{"formula": "Cu4Ni2Sn3Sb3", "sg": "R32", "case": "+2% biaxial strain in the (11-20) plane", "xc": "LDA", "computed electronic band gap [eV]": 0.00}
{"formula": "La2CuAg", "sg": "R3m", "xc": "mBEEF", "computed electronic band gap [eV]": 0.00}
{"formula": "Y2VAsO8", "sg": "I-4m2, No. 119", "xc": "r²SCAN+D3(BJ)-ATM", "computed electronic band gap [eV]": 3.84}
{"formula": "Y2Fe4Si3Ge", "sg": "Amm2, No. 38", "case": "biaxially strained by -2.4% in the (001) plane", "xc": "PBEsol+DMFT", "computed electronic band gap [eV]": 0.00}
{"formula": "Ti3MoSi2", "sg": "P-3m1, No. 164", "case": "with the lattice vectors of Ti3MoAl2", "xc": "PBEsol", "computed electronic band gap [eV]": 0.00}
{"formula": "HfTiMn4", "sg": "F-43m, No. 216", "xc": "PBEsol+DMFT", "computed electronic band gap [eV]": 0.00}
{"formula": "ZrPtSSe3", "sg": "Pm, No. 6", "xc": "HSE06+D3(BJ)", "computed electronic band gap [eV]": 0.53}
{"formula": "Ni4SnSiO8", "sg": "F-43m", "xc": "DD-r²SCANH", "computed electronic band gap [eV]": 3.37}
{"formula": "lonsdaleite Si", "case": "+1% axial strain along [0001] at fixed cross-section", "xc": "HSE06", "computed electronic band gap [eV]": 1.05, "measured": "unstrained Si (4-layer polytype, P63/mmc): band gap 1.2 eV (optical transmission)"}
{"formula": "B3PAsSb", "sg": "P3m1, No. 156", "case": "+1.6% axial strain along [0001] at fixed cross-section", "xc": "HSE06", "computed electronic band gap [eV]": 1.04}
{"formula": "PtAg3", "sg": "P4/mmm", "xc": "HSE12s", "computed electronic band gap [eV]": 0.00}
{"formula": "Ag3Sc2InSe6", "sg": "C2/m, No. 12", "xc": "rVV10", "computed electronic band gap [eV]": 0.87}
{"formula": "3R-NbS2", "case": "biaxially strained by +0.5% in the (0001) plane", "xc": "HSEsol", "computed electronic band gap [eV]": 0.00, "measured": "unstrained NbS2 (2H, P63/mmc): band gap 0 eV (a metal, no gap)"}
{"formula": "SrVNO2", "sg": "Ima2, No. 46", "xc": "GW (G0W0 from r²SCAN)", "computed electronic band gap [eV]": 3.07}
{"formula": "KSeAsS", "sg": "Cc, No. 9", "xc": "evGW0@r²SCAN", "computed electronic band gap [eV]": 3.00}
{"formula": "FeCoNi", "sg": "I4mm, No. 107", "xc": "r2SCAN", "computed electronic band gap [eV]": 0.00}